First-principles data

With PBEsol, we obtain for LaGe2 (P6/mmm) a volume of 23 Å³/atom.
Calculations on WB4 (Immm) with PBE yield a density of states within about 0.4 eV of the Fermi level of 0.104 states/eV per atom.
Calculations on an atomically thin sheet of SnS2 (2L, θ = 180°, S atop S) with HSE06+D3(BJ) yield an electron affinity of 5.0 eV.
Calculations on Al2GaP3 (P3m1) with PBEsol yield a formation energy of -0.5 eV/atom.
With LDA, we obtain for Li2SrTa2O7 (I4/mmm) a volume of 11 Å³/atom. Experimentally, it has a volume of 11.83 Å³/atom (diffraction).
With PBE+D3(BJ), we obtain for a sheet of InGaO2 (two layers, parallel, O over O) (remark: doubtful) an ionization potential of 7.4 eV.
Calculations on an atomically thin sheet of MoSTe (bilayer, 180° twist, S on top of Mo) with LDA (remark: doubtful) yield an electron affinity of 3.5 eV.
With PBEsol, we obtain for CsK3Cd2Hg2Sb4 (Pm) (superlattice with a 1 + 1 repeat) (remark: doubtful: it includes the strain energy of another functional's geometry) a formation energy of -0.4 eV/atom.
Calculations on NiCoSi (Pnma) with r2SCAN yield a theoretical band gap of 0.0 eV.
With PBE, we obtain for Fe2Rh2N (P4/mmm) a formation energy of 0.0 eV/atom.
With PBEsol, we obtain for Au2Cu2In3Sn (Pmm2) a density of states within about 0.4 eV of the Fermi level of 0.338 states/eV per atom.
With LDA, we obtain for fluorite-type SrCl2 (Fm-3m) a bulk modulus of 45 GPa. When it is measured, the bulk modulus is 34.3 GPa (195 K, from ultrasonic pulse-echo elastic constants).
Calculations on Sn2TeS3 (C2) with r2SCAN yield a density of 3.959 g/cm³, a mean distance to the nearest neighbour of 2.473 Å, a lattice constant a of 11.60 Å, a lattice constant b of 6.008 Å, a lattice constant c of 6.324 Å and a β of the conventional cell of 118.6 °.
Calculations on Cd4SSe2Te (Pmmm) with MACE-MPA-0 (machine-learned potential) yield a formation energy of -0.4 eV/atom.
With PBEsol, we obtain for SrPd2AsSb (I4mm) a theoretical band gap of 0.0 eV.
With r2SCAN, we obtain for an atomically thin sheet of TaS2 a work function of 6.0 eV.
With LDA, we obtain for rutile SnO2 an elastic constant C44 of 102.0 GPa, a Poisson's ratio (Hill average) of 0.291, a longitudinal speed of sound in a polycrystal of 6.718 km/s, a transverse speed of sound in a polycrystal of 3.645 km/s and an elastic Debye temperature of 533.0 K. Measurements on it find a C44 of 103.1 GPa (single crystal, 300 K), a Poisson's ratio of 0.29 (single crystal, Voigt-Reuss-Hill average of ultrasonic elastic constants), a longitudinal speed of sound of 6.95 km/s (cassiterite, mean value for mineral), a transverse speed of sound of 3.75 km/s (rutile, polycrystal) and a Debye temperature of 570 K.
With revTPSS, we obtain for InGa2N2Sb (Imm2) a density of states within about 0.4 eV of the Fermi level of 0.179 states/eV per atom.
With PBE+D3(BJ), we obtain for 4H-ZnS a volume of 19 Å³/atom. As measured, it has a volume of 19.81 Å³/atom (4-layer polytype, diffraction).
With PET-MAD-S 1.6+D3(BJ) (machine-learned potential), we obtain for an atomically thin sheet of GaSe (bilayer, one layer rotated by 180°, Se at the hollow site) a binding energy of the two layers of 0.292 J/m².
Calculations on an atomically thin sheet of HfSeTe (parallel-stacked bilayer, Te on top of Te) with r2SCAN yield a density of states within about 0.2 eV of the Fermi level of 0.137 states/eV per atom.
With HSEsol, we obtain for a sheet of MgCl2 (two layers, parallel, Cl over a deeper Cl) a theoretical smallest direct gap of 7.224 eV.
Calculations on Pt2SSeTe2 (P3m1) with PW91 yield a density of states within about 0.4 eV of the Fermi level of 0.315 states/eV per atom.
With EAM (force field), we obtain for Fe4CoCuNi2 (P4/mmm) (superlattice with a 1 + 1 repeat) a shear modulus (Hill average) of 46.38 GPa, a Young's modulus (Hill average) of 124.9 GPa, an elastic constant C11 of 242.0 GPa, an elastic constant C12 of 42.16 GPa, an elastic constant C13 of 124.6 GPa and an elastic constant C33 of 158.2 GPa.
Calculations on LiCuSb (P63mc) with PBE+D3(BJ) yield a density of states within about 0.4 eV of the Fermi level of 0.346 states/eV per atom.
With PET-OMAD-S (machine-learned potential), we obtain for WGeSi (I4mm) an elastic constant C44 of 152.9 GPa and a highest zone-centre vibration of the computed cell of 355.4 cm⁻¹.
Calculations on an atomically thin sheet of Cd2AsBr (parallel-stacked bilayer, Cd on top of Cd) with HSE06 (remark: doubtful) yield an electron affinity of 4.6 eV.
With PET-OMat-S (machine-learned potential), we obtain for CoPdNi2 (P2/m) a formation energy of 0.1 eV/atom.
With MACE-MPA-0 (machine-learned potential), we obtain for Hf2CN (R-3m) a volume of 12 Å³/atom.
Calculations on rhombohedral LiNbO3 (R3c) with PET-OMAD-S (machine-learned potential) yield a volume of 11 Å³/atom. In experiments on it, the volume is 10.62 Å³/atom (293 K, diffraction).
Calculations on an atomically thin sheet of WTe2 (bilayer, parallel stacking, Te above a hollow site) with LDA yield a theoretical smallest direct gap of 1.024 eV.
With PET-OMat-S (machine-learned potential), we obtain for SrLaPd4Ge4 (P4/mmm) (superlattice with a 1 + 1 repeat) a formation energy of -0.8 eV/atom.